Calculated properties

PBE predicts that Ga2PdY (Cmcm, #63) has a crystal density of 7.41 g cm⁻³, an E_hull (compound itself excluded from the hull) of -39 meV atom⁻¹, an atomization energy per atom of 4.10 eV atom⁻¹ and a DOS at EF of 0.42 per eV per atom. r2SCAN+rVV10 predicts that CuNaCs2Cl6 (Fm-3m, #225) has a crystal density of 3.55 g cm⁻³, an E_hull (compound itself excluded from the hull) of 12 meV atom⁻¹ and an atomization energy per atom of 3.13 eV atom⁻¹. r2SCAN+U predicts that CrSbO4 (I41md) has a maximum altermagnetic splitting ΔE_max of 0.40 eV, a mean altermagnetic band splitting of 0.073 eV and an energy by which the lowest altermagnetic ordering is favored over its best non-AM competitor of 3.3 meV per magnetic atom. optB86b-vdW gives SbCl5·H2O (P1) a mean atomic volume of 22.6 Å³ per atom. r2SCANh predicts that GaTlO2 (Ima2, #46) has a net magnetic moment μ of 0.00 μ_B/atom. r2SCAN with independent particles and HSE06's gap gives BiLu4O4Br (Imma, #74) (gap: HSE06, wavelength: 589, thickness: 500) a polarization-dependent absorption edge shift of 1.08 eV, an α at λ = 589 nm of 9.32 per μm, a photovoltaic efficiency limit for an absorber thickness of 500 nm of 24.9 % and an IPA optical dielectric constant of 7.24. PBE gives SnEu2S4 (Ama2, #40) a calculated minimum direct band gap of 0.16 eV. PBE gives BaB2O3F2 (P31m, #157) a net magnetic moment μ of 0.00 μ_B/atom. HSE06 predicts that CoHfGe (Pnma, #62) has a calculated VBM–CBM gap of 0.00 eV. r2SCAN+U gives CrAu2CoO4 (P-3m1, #164) a net magnetic moment μ of 0.00 μ_B/atom. PBE predicts that IrRu2O6 (P42/mnm, #136) has a G of 100 GPa and a Young's modulus E of 267 GPa. r²SCAN predicts that GaTa3C2 (P63/mmc, #194) has a mean atomic volume of 13.1 Å³ per atom. r²SCAN gives Tl5Mg2Gd (P4/mmm, #123) a ΔEf of -0.07 eV atom⁻¹. PBE predicts that SnFeSe2 (P21/m, #11) has a Js of 0.00 T and an unsigned degree of spin polarisation at EF of 0.0 %. HSE06 predicts that cubic perovskite SrGeO3 has a calculated VBM–CBM gap of 2.09 eV. Experimentally, it has a band gap of 2.8 eV (cubic perovskite). r²SCAN predicts that PdSO4 (Im-3m, #229) has a crystal density of 2.73 g cm⁻³ and an atomization energy per atom of 4.05 eV atom⁻¹. r2SCAN+U gives RbCuCoF7 (Pc) a ΔEf of -2.18 eV atom⁻¹. r²SCAN predicts that NaRhIrSb2 (P4/nmm) has a mean atomic volume of 23.1 Å³ per atom. r²SCAN predicts that Ni2NaO4 (R-3m, #166) has a mean atomic volume of 10.9 Å³ per atom. DD-r2SCANH with spin-orbit coupling gives Na2Zn(SeO4)2·2H2O (P-1, #2) a difference between the lowest direct and fundamental band gaps (E_dir − Eg) in DD-r2SCANH of 0.20 eV. r²SCAN predicts that CoMnSi (P-62m, #189) has a ΔEf of -0.45 eV atom⁻¹. HSE06 gives HfSrGeO5 (C2/c, #15) a calculated VBM–CBM gap of 5.49 eV. r2SCAN+rVV10 gives Cs2PbHgCl6 (Fm-3m) a net magnetic moment μ of 0.00 μ_B/atom. r²SCAN gives NiYSb2 (P4/nmm, #129) a G of 29 GPa and a Young's modulus E of 78 GPa.